CoNi₂Al₃ in P2/m, no. 10
functional: PET-OMat-S (machine-learned potential)
E_f: -0.6 eV per atom

Al₈P₂As₃Sb₃ in P3m1, no. 156
functional: SCAN
remark: doubtful: it includes the strain energy of another functional's geometry
E_f: -0.4 eV per atom

Tl₂GeCl₃I₃ in R3m, no. 160, -1.5% (0001) biaxial strain
functional: rev-vdW-DF2
out-of-plane strain normal to (0001): 0.828 %

HfTiI₈ in P2, no. 3
functional: PBE0
calculated direct band gap: 2.700 eV

CdZnCl₄ in C2/m, no. 12, -1.2% (100) biaxial strain
functional: PBE+D3(BJ)
strain energy: 2.083 meV atom⁻¹
direction-averaged in-plane stress σ_ip (positive for tension): -1.031 GPa

MoV₃O₈ in Cm, no. 8, at a pressure of 9 GPa
functional: DFT (LDA)
density of electronic states g(E) within roughly 0.4 eV on either side of the Fermi level: 0.376 states/eV per atom

TaNb₂WGe₄ in R3m, no. 160
functional: DFT-PBE
mean atomic volume: 18 Å3/atom

HfZrS2Se2 in Pm, +2.4% uniaxial strain along [010]
functional: r²SCAN+rVV10
strain energy: 5.162 meV atom⁻¹
σ_uniaxial (tensile > 0): 2.885 GPa

AgAu2Sn in Pmm2, +3.6% uniaxial strain along [010], other dimensions held
functional: DFT (LDA)
density of electronic states g(E) within roughly 0.2 eV on either side of the Fermi level: 0.310 states/eV per atom

hafnium nitride (HfN) in P6₃/mmc, no. 194, input structure in space group P63/mmc
functional: DFT-PBE
mean atomic volume: 12 Å3/atom
experiment: HfN (Fm-3m): volume 11.53 Å³/atom (diffraction)

SnTiSe4, sheet
functional: HSE03
calculated band-gap energy: 0.0 eV

Ni₂GeSi in Pmc2₁, no. 26
functional: DFT-PBEsol
unit-cell edge length a: 3.424 Å
lattice parameter b: 5.623 Å
unit-cell parameter c: 5.176 Å
mass per unit volume: 7.269 g/cc
average nearest-neighbor distance: 2.290 Å
smallest first-neighbour distance of nickel: 2.265 Å

HfZrTiSe6 in P3m1
functional: PBE+D3(BJ)
unit-cell edge length a: 3.651 Å
unit-cell parameter c: 17.90 Å
mass per unit volume: 6.363 g/cc
average nearest-neighbor distance: 2.634 Å

corundum-type manganese sesquioxide
functional: DFT-PBE
density of electronic states g(E) within roughly 0.2 eV on either side of the Fermi level: 0.578 states/eV per atom
largest local spin magnetic moment μ_spin: 3.480 μ_B
experiment: Mn2O3 (Pbca): ordered moment 3.5 μB (for Mn, 2 K, neutron powder diffraction)

FePtNi₆ in P4/mmm, no. 123
functional: optB88-vdW
mean atomic volume: 12 Å3/atom

δ-AuSn
functional: MACE-MPA-0 (machine-learned potential)
elastic modulus C44: 16.49 GPa

rock-salt tin(II) telluride
functional: DFT-PBEsol
remark: without LO-TO splitting
highest phonon wavenumber at q = 0 (without LO–TO splitting): 33 cm⁻¹
experiment: zone-centre TO phonon 3.2 meV (rock salt, 4 K)

magnesium titanate (MgTiO₃) in R3̄c, no. 167, at a pressure of 3 GPa
functional: DFT-PBEsol
calculated band-gap energy: 2.4 eV
experiment: MgTiO3 (geikielite, R-3) at ambient pressure: band gap 3.7 eV

nickel (Ni) in Fm3̄m, no. 225
functional: DFT (LDA)
density of electronic states g(E) within roughly 0.2 eV on either side of the Fermi level: 1.620 states/eV per atom
average band velocity magnitude at E_F: 2.924 10⁵ m/s
spin polarisation near the Fermi level: -79.46 %
largest local spin magnetic moment μ_spin: 0.645 μ_B
experiment: ordered moment 0.6 μB (for Ni, reduced to saturation at 0 K)

half-Heusler niobium iron antimonide
functional: PET-OMat-S (machine-learned potential)
E_f: -0.3 eV per atom

Mo4GaS8 in F-43m
functional: DFT-PBEsol
largest local spin magnetic moment μ_spin: 0.120 μ_B

In4AlP5 in Cm, -2.25% uniaxial strain along [010]
functional: DFT-PBEsol
average electron effective mass: 0.08 m_e

Ba2ZrSnO6 in P4/mmm, -1.5% biaxial strain in the (100) plane
functional: rigid-ion Morse (force field)
strain energy: 7.745 meV atom⁻¹
direction-averaged in-plane stress σ_ip (positive for tension): -5.938 GPa

La₂YAl₃O₉ in P4/mmm, no. 123
functional: DFT-r2SCAN
unit-cell edge length a: 3.753 Å
unit-cell parameter c: 11.26 Å
mass per unit volume: 6.196 g/cc
average nearest-neighbor distance: 2.021 Å

MgO in Fm-3m, +0.8% biaxial strain in the (001) plane
functional: DFT-PBEsol
ε(0): 10
experiment: unstrained MgO (Fm-3m): static permittivity 9.6 (298 K, dc)

GaAlO3 in Cm
functional: HSE06@PBE
calculated band-gap energy: 5.1 eV
experiment: GaAlO3 (alloy, R-3c): band gap 6.45 eV (film, XPS energy-loss onset)

WSSe in Cm, no. 8, -1.5% [010] uniaxial strain
functional: PBE+D3(BJ)
unit-cell edge length a: 12.72 Å
lattice parameter b: 3.172 Å
unit-cell parameter c: 5.588 Å
mass per unit volume: 8.803 g/cc
average nearest-neighbor distance: 2.445 Å
smallest first-neighbour distance of sulfur: 2.406 Å

W₃MoSe₂Te₆ in Pm, no. 6
functional: PBE+D3(BJ)
density of electronic states g(E) within roughly 0.4 eV on either side of the Fermi level: 0.292 states/eV per atom

La₂RuAlO₆ in P4/mmm, no. 123
functional: WC
magnetization M: 0.1 μB/atom

titanium orthosilicate (TiSiO₄) in Cmmm, no. 65, +0.8% [100] uniaxial strain
functional: rigid-ion Morse (force field)
mean atomic volume: 9 Å3/atom

Ru4CuAl5 in P-6m2
functional: DFT-PBEsol
mass per unit volume: 7.306 g/cc
average nearest-neighbor distance: 2.540 Å
unit-cell edge length a: 2.851 Å
unit-cell parameter c: 19.46 Å
avg. NN distance at the Ru site (12 neighbors): 2.696 Å

Fe₇Ni in P6̄m2, no. 187, -2% [0001] uniaxial strain
functional: DFT-PBEsol
density of electronic states g(E) within roughly 0.2 eV on either side of the Fermi level: 1.232 states/eV per atom
spin polarisation near the Fermi level: -4.99 %
largest local spin magnetic moment μ_spin: 0.735 μ_B
strain energy: 6.064 meV atom⁻¹
σ_uniaxial (tensile > 0): -9.684 GPa